rhombohedral Cu6Pb in R-3m was studied in DFT-LDA, where its density of states within about 0.2 eV of the Fermi energy equals 0.284 states/eV per atom.

In4Ga2Se5S in P3m1 (+2.4% uniaxial strain along [1-100], other dimensions held) was studied in HSE06+D3, where its ⟨d_NN⟩ equals 2.567 angstrom, its smallest first-neighbour distance of sulfur equals 2.528 angstrom and its longest S bond length in the first coordination shell equals 2.539 angstrom.

Within GGA-PBEsol, rhombohedral AuIO2Pb2 in R-3m is found to have a static dielectric constant ε_0 of 20.0.

Within HSE06 hybrid DFT, monoclinic Cl2HgO2PbSr in Cm is found to have an average distance from the Sr site to its 3 nearest neighbors of 2.518 angstrom.

PuRu in Pm-3m (+2.4% uniaxial strain along [110]) was studied in AM05 (remark: doubtful), where its volume equals 18.1 Å^3/atom. Measurements on unstrained PuRu (Pm-3m) find a volume of 19.03 Å³/atom (diffraction).

Within HSE06 hybrid DFT, tetragonal F4Gd3S2 in I4/mmm (+3% axial strain in the [001] direction) is found to have a calculated band gap of 0.00 eV.

Within GGA-PBEsol, rhombohedral FePdSe4 in R-3 is found to have an E_f of -0.33 eV/atom.

monoclinic Ag2Al9Cu4 in C2 was studied in GGA-PBEsol, where its density of states within about 0.4 eV of the Fermi energy equals 0.318 states/eV per atom.

monoclinic MnNi2 in P21/m (+1.5% axial strain in the [100] direction) was studied in r2SCAN meta-GGA (remark: doubtful), where its volume equals 11.4 Å^3/atom.

cubic CuLuO3 in Pm-3m was studied in vdW-DF-cx (remark: doubtful: it includes the strain energy of another functional's geometry), where its E_f equals -1.88 eV/atom.

Within GGA-PBEsol, trigonal CoH6NaRb2 in P-3m1 is found to have a bulk modulus B of 14 GPa.

Within rVV10, rhombohedral UO2Cl2 (uranyl chloride) in R-3m is found to have a volume of 19.8 Å^3/atom. Experimentally, UO2Cl2 (Pnma) has a volume of 20.99 Å³/atom (diffraction).

Within rev-vdW-DF2, In4Ga2Te3Se3 in P3m1 is found to have a volume of 31.1 Å^3/atom.

triclinic Cd2Hg4S3Se3 in P1 (+1% isotropic strain within the (010) plane) was studied in GGA-PBEsol, where its E(ε) − E(0) equals 1.171 meV per atom and its average in-plane stress (tensile positive) equals 0.769 GPa.

Within vdW-DF-C09, orthorhombic AgAuY4Zn2 in Pmm2 is found to have an E_f of -0.51 eV/atom.

orthorhombic BaGa5Ir2 in Immm was studied in HSE06 hybrid DFT, where its density of states within about 0.2 eV of the Fermi energy equals 0.340 states/eV per atom.